DFT results

| formula | symmetry | system | observed | theory | cell volume per atom [Å³/atom] |
|---|---|---|---|---|---|
| tetragonal indium monobismuthide | P4/nmm, tetragonal | +1% uniaxial strain along [110] | unstrained InBi (P4/nmm): volume = 29.88 Å³/atom (diffraction) | r2SCAN | 31.5 |
| trigonal CaSn$_{2}$Te$_{3}$ | P$\bar{3}$m1, trigonal | +1% biaxial strain in the (0001) plane | - | HSE06 | 33.0 |
| Mo3VTe8 | Imm2 | - | - | r2SCAN+rVV10 | 25.6 |
| trigonal Sc$_{3}$Ag$_{2}$Cu | P$\bar{3}$m1, trigonal | - | - | r2SCAN+rVV10 | 18.8 |
| Ir2I5Br | Cm | - | - | r2SCAN+rVV10 | 31.8 |
| monoclinic silver(I) carbonate | - | +2% uniaxial strain along [001] | unstrained Ag2CO3 (P21/m): volume = 12.57 Å³/atom (diffraction) | HSE06 | 13.7 |
| cubic Re$_{3}$Ir | Pm$\bar{3}$m, cubic | - | - | PET-OMat-S (machine-learned potential) | 14.9 |
| monoclinic In$_{2}$HfSiO$_{7}$ | Cm, monoclinic | +1.6% uniaxial strain along [001] | - | PET-OMAD-S (machine-learned potential) | 13.6 |